DFT results

| Compound | Symmetry | System | Method | Result | measured |
|---|---|---|---|---|---|
| RbLiClBr | R3m | - | RPBE | atomic volume 31 Å3/atom | - |
| MoNbS4 | P-3m1, #164 | +0.8% (0001) biaxial strain | r2SCAN+D3(BJ) | strain energy 1.860 meV per atom; average of the two in-plane principal stresses (tension taken as positive) 2.103 GPa | - |
| AlPb2TaO6 | Fm-3m | - | rSCAN | theoretical VBM–CBM gap 3.2 eV | - |
| GeO8Si2Zr | P-1, #2 | - | rigid-ion Morse (force field) | min. optical phonon freq. at Γ (imag. as negative) -156.9 cm-1 | - |
| HfSeTe | - | atomically thin sheet, biaxial in-plane strain ε = +0.75% | r2SCAN | ionisation energy 5.1 eV | - |
| C2NbSi2Ti3 | Pmm2, #25 | - | PET-OMAD-S (machine-learned potential) | E_f -0.3 eV per atom | - |
| ordered GeS0.5Se0.5 | P21/m, #11 | - | HSE06@PBE | theoretical VBM–CBM gap 1.4 eV | GeS0.5Se0.5 (alloy, Pnma): band gap = 1.38 eV (polarised absorption and photoreflectance) |
| CsCl-type InPd | - | at p = 2.5 GPa | PBE | density of states within about 0.2 eV of the Fermi energy 0.378 states/eV per atom; average v_F 9.787 10⁵ m/s | - |
| monoclinic AlNbO4 | - | +1.8% shear, axes [001] and [010] | HSE06@PBE | theoretical VBM–CBM gap 5.7 eV | - |
| ClPW | P-6m2, #187 | - | optB88-vdW | density of states within about 0.2 eV of the Fermi energy 0.641 states/eV per atom | - |
| NbRu2Mn | Fm-3m | - | SevenNet-0 (machine-learned potential) | atomic volume 15 Å3/atom | - |
| LaMnPS | P4/nmm, #129 | at p = 12 GPa | RPBE | density of states within about 0.2 eV of the Fermi energy 0.444 states/eV per atom; near-E_F spin polarization -1.20 %; largest local spin magnetic moment μ_spin 1.517 μ_B | - |
| GaLi2Pt | F-43m, #216 | -1.5% (110) biaxial strain | SevenNet-l3i5 (machine-learned potential) | strain energy 3.019 meV per atom; average of the two in-plane principal stresses (tension taken as positive) -2.407 GPa | - |
| AuO2 | Fmmm | - | LAK | density of states within about 0.2 eV of the Fermi energy 0.759 states/eV per atom; average v_F 2.532 10⁵ m/s | - |
| Pd2NiSi6 | I4/mmm | - | r2SCAN | E_f -0.2 eV per atom | - |
| HgSe3Zn2 | Immm, #71 | - | MACE-MPA-0 (machine-learned potential) | atomic volume 21 Å3/atom | - |